Simulation summary

| Compound | Space group | System | measured | Method | Remark | Result |
|---|---|---|---|---|---|---|
| BaHgS2 (barium mercury sulfide) | Pmc21 | - | volume 27.86 Å³/atom (296 K, diffraction) | optB88-vdW | - | volume 28.2 Å³ per atom |
| Bi2Fe4O9 (bismuth iron oxide) | Pbam | - | - | revPBE | - | formation energy -1.15 eV per atom |
| CsCl-type ZrIr | - | - | - | optB88-vdW | - | spin moment of Ir 0.00 μB |
| KBOC | R3m | - | - | vdW-DF2 | - | formation energy -2.58 eV per atom |
| uranous oxide | Fm-3m | - | bulk modulus 207 GPa (energy-dispersive high-pressure XRD) | revPBE | - | bulk modulus 188 GPa |
| zinc telluride | - | using the r2SCAN-rVV10 relaxed structure | band gap 2.26 eV (298 K) | GLLB-SC | - | calculated band gap 2.05 eV |
| SrHI3O9 | P21/c | - | - | PBEsol | - | formation energy -0.94 eV per atom |
| Nowotny chimney-ladder Mn15Si26 | - | - | - | r2SCANh | - | formation energy -0.02 eV per atom |
| Cs2HgSn3S8 (cesium mercury tin sulfide) | P212121 | - | a = 7.667, b = 12.341, c = 17.901 Å (293 K, diffraction, on the paper's own axes) | r2SCAN0 | - | lattice constant a 7.763 Å; lattice constant b 12.788 Å; lattice constant c 18.037 Å |
| AlB2-type TaB2 | P6/mmm | - | bulk modulus 336.3 GPa (AlB2-type hexagonal, powder, equation of state from high-pressure X-ray diffraction) | BEEF-vdW | - | bulk modulus 306 GPa |
| rhombohedral potassium iodate | R3m | - | KIO3 (P1): formation enthalpy -119.5 kcal/mol, or -1.036 eV/atom (single crystal, 298 K) | HSE06+D3 | - | formation energy -0.95 eV per atom |
| Mn2ZnAs2 (manganese zinc arsenide) | P-3m1 | - | - | r2SCAN | - | cohesive energy 3.05 eV per atom |
| Na2Ti6O13 | C2/m | - | formation enthalpy -6320 kJ/mol (powder, 298.15 K, hydrofluoric acid solution calorimetry) | PBE | - | formation energy -2.90 eV per atom |
| triclinic cupric tungstate | - | - | - | r2SCAN+D4 | in its own antiferromagnetic order | net magnetic moment 0.00 μB per atom |
| NaBH4 | P42/nmc | - | - | PBE0 | - | isotropic shear modulus 10.5 GPa; isotropic Young's modulus 26.8 GPa; isotropic Poisson's ratio 0.278 |
| B2 RuGa | Pm-3m | - | - | r2SCAN | - | cohesive energy 4.88 eV per atom |
| RbBiGeS4 | P21/c | on the r2SCAN+rVV10 structure | RbBiGeS4 (monoclinic): band gap 2.23 eV | r2SCAN+rVV10 with independent particles and HSE06's gap, where absorption reaches 1 per μm | by direct transitions alone, 0.32 eV above the indirect gap | calculated optical gap 2.90 eV |
| CuInTe2 | I-42d | - | band gap 1.06 eV | PBE0 | - | calculated least direct gap 1.63 eV |
| Ag8SnSe6 | Pmn21 | - | formation enthalpy -320.4 kJ/mol (298 K, EMF) | r2SCAN | it relaxed far from the starting structure | formation energy -0.21 eV per atom |
| B1 lead monotelluride | - | - | bulk modulus 40.85 GPa (rock salt, single crystal, from stiffness constants) | PBEsol, Reuss's bound at 300 K, on the crystal relaxed again in that | - | bulk modulus 42 GPa |
| orthorhombic LuFeO3 | Pnma | - | LuFeO3 (P63cm): ordered moment 2.84 μB (for Fe, 6 K, neutron diffraction) | r2SCAN+D4 | - | spin moment of Fe 3.79 μB |
| CsCuS6 | P-1 | - | band gap 2.2 eV | LDA | - | calculated least direct gap 0.87 eV |
| Mg3Al2Si3O12 garnet | - | - | - | revTPSS | without LO-TO splitting | highest zone-center phonon frequency 1045 cm⁻¹ |
| cubic strontium titanium trioxide | Pm-3m | - | formation enthalpy -1672.4 kJ/mol (298 K) | r2SCAN | - | formation energy -3.47 eV per atom |